compound & symmetry & case & theory & remark & result & measured \\
\hline
Ca$_2$BN$_2$Br & R$\bar{3}$m, No. 166 & on the lattice of Ca2BN2Cl & DFT-HSE06 & - & calculated minimum direct energy gap 4.587 eV & - \\
Mn$_3$Fe$_2$RuNi$_3$Ga$_3$ & Imm2, No. 44 & - & DFT-PBEsol & - & formation energy -0.19 eV/atom & - \\
TiNbAu & P4/nmm, No. 129 & +2.4% uniaxial strain along [100], other dimensions held & MACE-MPA-0 (machine-learned potential) & - & ΔE vs. the undeformed cell 6.230 meV atom⁻¹; uniaxial stress σ (positive in tension) 4.666 GPa & - \\
Cs$_2$Pb$_2$I$_2$Cl$_3$Br & Amm2, No. 38 & - & r2SCAN+SOC & doubtful: the cell and its end members may not have kept one structure & ΔE$_{mix}$ vs. Amm2 Cs$_2$Pb$_2$Cl$_5$Br and Amm2 Cs$_2$Pb$_2$I$_5$Br 6.852 meV atom⁻¹ & - \\
VPt$_3$ & Pm$\bar{3}$m, No. 221 & +1.5% uniaxial strain along [001] & MEAM (force field) & - & softest optical mode frequency at q = 0 (negative if unstable) 121.1 cm-1 & - \\
Mg$_2$AuAg & P4/mmm, No. 123 & - & r2SCAN+rVV10 & - & volume 17.4 A^3/atom & - \\
Ag$_3$Cu$_2$ & C2/m, No. 12 & - & optB88-vdW & doubtful: it includes the strain energy of another functional's geometry & formation energy 0.09 eV/atom & - \\
MgRhZn & P$\bar{6}$2m, No. 189 & - & PET-MAD-S 1.6 (machine-learned potential) & - & Voigt–Reuss–Hill shear modulus 26.05 GPa; Hill-averaged Young's modulus 72.17 GPa; single-crystal elastic constant C11 128.1 GPa; single-crystal elastic constant C12 88.79 GPa; single-crystal elastic constant C13 95.62 GPa; single-crystal elastic constant C33 125.8 GPa & - \\
Li4CuNBrCl & Imm2 & +1% biaxial strain in the (010) plane & DFT-PBEsol & - & softest optical mode frequency at q = 0 (negative if unstable) 87.91 cm-1 & - \\
Pd$_3$PtPb$_4$ & Pm, No. 6 & - & DFT-HSE06 & - & volume 21.2 A^3/atom & - \\
Cs$_3$AuSeS & R3c, No. 161 & - & PET-OMAD-S (machine-learned potential) & - & softest optical mode frequency at q = 0 (negative if unstable) 36.64 cm-1 & - \\
Ta$_2$V$_3$ & Fmmm, No. 69 & at 12 GPa & GAM & - & volume 14.7 A^3/atom & - \\
In2Ga4PAs5 & P3m1 & - & vdW-DF3-opt2 & - & volume 24.4 A^3/atom & - \\
Cs3CuF6 & P-1 & at 6 GPa & DFT-HSE06 & without LO-TO splitting & highest Γ-point phonon frequency 548 cm-1 & - \\
YBrCl$_2$ & P1, No. 1 & - & HSE06+D3 & - & calculated minimum direct energy gap 5.618 eV & - \\
Au2ZnGeTe4 & I-4 & - & PET-OMat-S (machine-learned potential) & - & Voigt–Reuss–Hill shear modulus 17.59 GPa; Hill-averaged Young's modulus 46.63 GPa; single-crystal elastic constant C11 60.44 GPa; single-crystal elastic constant C12 37.68 GPa; single-crystal elastic constant C13 36.99 GPa; single-crystal elastic constant C33 56.42 GPa & - \\
Na$_2$AgTiF$_7$ & Cm, No. 8 & - & DD-RSH-CAM & - & calculated band gap 7.94 eV & - \\
MnRu2Sb & R-3m & - & rev-vdW-DF2 & - & electronic density of states near the Fermi level (within about 0.4 eV) 0.575 states/eV per atom; maximum site-projected spin moment 3.447 μ_B & MnRu2Sb (Fm-3m): ordered moment 4.4 μB (for Mn, neutron diffraction) \\
MgZnSe2 & R-3m & -3.6% biaxial strain in the (10-10) plane & DFT-PBEsol & - & ΔE vs. the undeformed cell 24.27 meV atom⁻¹; average in-plane stress (σ$_{xx}$ + σ$_{yy}$)/2 (tensile > 0) -5.699 GPa & - \\
Zr$_3$N$_2$O$_3$ & Cmcm, No. 63 & - & DFT-PBEsol & - & formation energy -2.71 eV/atom & - \\
Ag2CuIn & P4/mmm & - & DFT-PBEsol & - & volume 16.4 A^3/atom & - \\
TiAg$_3$ & P6$_3$/mmc, No. 194 & +2% biaxial strain in the (0001) plane & DFT-HSE06 & - & electronic density of states near the Fermi level (within about 0.2 eV) 0.423 states/eV per atom; spin polarisation in the vicinity of the Fermi level 13.94 %; maximum site-projected spin moment 1.574 μ_B & - \\
Sn2Cd3SeTe4 & R-3m & - & DFT-HSE06 & - & calculated band gap 0.00 eV & - \\
InAlB$_2$P$_4$ & Pmm2, No. 25 & at 2.5 GPa & DFT-r2SCAN & - & volume 16.5 A^3/atom & - \\
VWCN & Pm & on the lattice of TaWCN & mTASK & - & calculated band gap 0.00 eV & - \\
LaPdZnGe$_2$ & I$\bar{4}$m2, No. 119 & +2% biaxial strain in the (110) plane & DFT-PBEsol & - & softest optical mode frequency at q = 0 (negative if unstable) 37.30 cm-1 & - \\
Sc$_3$Au$_2$Zn & P4/mmm, No. 123 & - & DFT-HSE06 & - & volume 19.3 A^3/atom & - \\
Ti$_3$In & Fmmm, No. 69 & - & HISS & - & volume 17.8 A^3/atom & - \\
SrNiSeO6 & P312 & on the lattice of SrNiTeO6 & DFT-r2SCAN & - & static dielectric constant κ 11.9 & - \\
KAuSe & Pnma & - & PET-MAD-S 1.6 (machine-learned potential) & - & θ$_D$^el 100.9 K & - \\
Ti2Rh2Co3Ni & Fmmm & -1.2% uniaxial strain along [001] & PET-MAD-S 1.6 (machine-learned potential) & - & volume 12.1 A^3/atom & - \\
Ni$_5$Cu & P4/mmm, No. 123 & on the lattice of Ni5Ag & DFT-r2SCAN & - & magnetic moment 0.61 μ_B/atom & - \\